Computed values

compound & space group & measured & method & K$_{0}$ [GPa] \\
\hline
Pd$_{3}$Re$_{2}$ & R$\bar{3}$m, #166 & - & r2SCAN meta-GGA & 268 \\
Ta12Ag6N5 & C2/m & - & DFT (PBEsol) & 204 \\
Y3AlC3 & Pnma & - & r2SCAN meta-GGA & 117 \\
Au$_{2}$C$_{2}$Ti$_{3}$ & R$\bar{3}$m, #166 & - & r2SCAN meta-GGA & 175 \\
FGdO$_{47}$Sn$_{23}$ & Amm2, #38 & - & r2SCAN meta-GGA & 201 \\
AuBa$_{2}$Cu$_{5}$La$_{2}$ & P$\bar{3}$m1, #164 & - & r2SCAN meta-GGA & 34 \\
C$_{5}$Cs$_{3}$Hf$_{6}$O$_{10}$Zr$_{4}$ & Cmcm, #63 & - & r2SCAN meta-GGA & 104 \\
GaNiTa & Cmcm, #63 & - & r2SCAN meta-GGA & 206 \\
Cl$_{5}$CuNa$_{4}$ & C2/m, #12 & - & r2SCAN meta-GGA & 21 \\
Al$_{6}$Sc$_{2}$Ti & I4$_{1}$/amd, #141 & - & r2SCAN meta-GGA & 101 \\
Ag$_{2}$F$_{30}$Hg$_{4}$Ni$_{3}$ & R$\bar{3}$, #148 & - & r²SCAN+rVV10 & 36 \\
HfO$_{15}$Pb$_{5}$Si$_{4}$ & P1, #1 & - & r2SCAN meta-GGA & 39 \\
BO$_{3}$Y & R$\bar{3}$c, #167 & BO3Y (monoclinic pseudo-vaterite, C2/c): bulk modulus 164 GPa (high-pressure powder XRD) & DFT (PBEsol) & 146 \\
Cd$_{5}$Hg$_{2}$Se$_{6}$Te$_{3}$Zn$_{2}$ & P1, #1 & - & r²SCAN+rVV10 & 52 \\
CaLa2Pt3As3 & R-3c & - & r2SCAN meta-GGA & 103 \\
BiZnO2F & P4mm & - & r²SCAN+D4 & 74 \\
C$_{2}$MoTi & R3m, #160 & - & r2SCAN meta-GGA & 310 \\
Hf$_{3}$Lu$_{8}$Se$_{18}$ & C2/m, #12 & - & r²SCAN+D4 & 41 \\
Ni$_{9}$WZn$_{2}$ & I4/mmm, #139 & - & r2SCAN meta-GGA & 209 \\
Ca$_{2}$GaZn & P2$_{1}$/m, #11 & - & r2SCAN meta-GGA & 37 \\
W2Pd & C2/m & - & r2SCAN meta-GGA & 261 \\
Al$_{2}$InP$_{3}$ & Cc, #9 & - & r2SCAN meta-GGA & 83 \\
ZrNbGa4 & C2/m & - & r2SCAN meta-GGA & 123 \\
F$_{8}$Fe$_{8}$Mg$_{4}$O$_{32}$PS$_{7}$ & P1, #1 & - & r²SCAN+U & 70 \\
TaIr7 & P-6m2 & - & r2SCAN meta-GGA & 359 \\
CaGe$_{2}$O$_{5}$ & Pbca, #61 & - & r2SCAN meta-GGA & 127 \\
B$_{5}$SbSc$_{3}$ & Cmcm, #63 & - & r2SCAN meta-GGA & 81 \\
AlB$_{4}$Na & P6/mmm, #191 & - & r2SCAN meta-GGA & 132 \\
KVN2 & C2/c & - & r2SCAN meta-GGA & 41 \\
SrCd3B8O16 & P63 & - & r2SCAN meta-GGA & 186 \\
As$_{2}$InTe$_{2}$Y$_{3}$ & R$\bar{3}$m, #166 & - & r2SCAN meta-GGA & 44 \\
SiTiY & P4/nmm, #129 & - & r2SCAN meta-GGA & 93 \\